DFT results

At the GGA-PBEsol level, hexagonal ScSH (P-6m2, hexagonal) shows an atomic volume of 12.0 Å^3/atom.

According to mBEEF, hexagonal Zr3PtNiAgAl3 (P-6, hexagonal) has an atomic volume of 17.2 Å^3/atom.

According to GGA-PBEsol, tetragonal lanthanum silver bismuth fluoride LaAgBiF (P4/nmm, tetragonal) has an atomic volume of 21.4 Å^3/atom.

According to r²SCAN, PMCA Ag2ZnSnS4 (P-42m) (P-42m order with 67% unlike pairs) has an atomic volume of 22.9 Å^3/atom.

According to HSE, Mo2Al3 (I4/mmm) has an atomic volume of 15.2 Å^3/atom.

At the PET-OMat-S (machine-learned potential) level, rhombohedral Pd2SiGe2 (R3m, rhombohedral) shows an atomic volume of 21.2 Å^3/atom.

According to r2SCAN+D3(BJ), monoclinic ordered Ti0.75Zr0.25S0.75Se1.25 (Cm, monoclinic) (at 2 GPa) has an atomic volume of 20.7 Å^3/atom.

According to GGA-PBEsol, monoclinic Cd3Be2STe4 (Cm, monoclinic) has an atomic volume of 26.8 Å^3/atom.

At the rev-vdW-DF2 level, trigonal Sc3TeS2 (P-3m1, trigonal) shows an atomic volume of 22.2 Å^3/atom.

According to PET-OMat-S (machine-learned potential), rhombohedral calcium ruthenium lead oxide CaRuPb2O6 (R-3, rhombohedral) has an atomic volume of 14.2 Å^3/atom.

According to LAK, CaIrO3-type MgGeO3 (+0.5% biaxial strain in the (001) plane) has an atomic volume of 9.4 Å^3/atom. Experimentally, unstrained MgGeO3 (C2/c) has a volume of 10.88 Å³/atom (293 K, diffraction).

According to GGA-PBEsol, orthorhombic ordered TiMo0.5W0.5Ag3Al3 (Fmmm, orthorhombic) has an atomic volume of 15.9 Å^3/atom.

According to r²SCAN, trigonal mercury zinc telluride Hg2ZnTe3 (P-3m1, trigonal) has an atomic volume of 26.6 Å^3/atom.

According to PBEsol+D3(BJ), cubic potassium aluminum fluoride K3AlF6 (Fm-3m, cubic) (started as Fm-3m) has an atomic volume of 15.0 Å^3/atom.

According to GGA-PBEsol, monoclinic intermetallic NiAgSn2 (P21/m, monoclinic) has an atomic volume of 18.6 Å^3/atom.

At the MACE-MPA-0 (machine-learned potential) level, monoclinic barium ruthenium oxide Ba2Ru3O8 (C2/m, monoclinic) (-1.2% biaxial strain in the (001) plane) shows an atomic volume of 15.3 Å^3/atom.